* orthorhombic OS3Ti2 [Amm2], -1.6% [010] uniaxial strain: r2SCAN electronic density of states at the Fermi level N(EF) 0.065 states/eV per atom
* HfZr2S6 [P-3m1], -3% biaxial strain in the (0001) plane: LDA mean atomic volume 17.7 Å^3/atom
* Na3SI [Pm-3m], started as Pm-3m: PBEsol+D3 formation energy from the elements -1.36 eV per atom
* WMoS4 [P-6m2]: GW (G₀W₀@PBE) calculated band-gap energy 1.25 eV; vs measured: WMoS4 (alloy, P63/mmc): band gap 1.4 eV (photoluminescence at ambient conditions)
* tetragonal O6PbSnTi2 [P4/mmm]: PBEsol min. optical phonon freq. at Γ (imag. as negative) -172.2 cm-1
* 14H-CSi, under biaxial strain of -2.4% in the (0001) plane: PBEsol E_strain 24.72 meV per atom, mean biaxial stress (tension positive) -15.76 GPa
* tetragonal GeSbScTe4 [I-4m2]: PW91 mean atomic volume 31.0 Å^3/atom
* tetragonal O8SiSn2Ti [I-4m2]: PBE+U mean atomic volume 11.8 Å^3/atom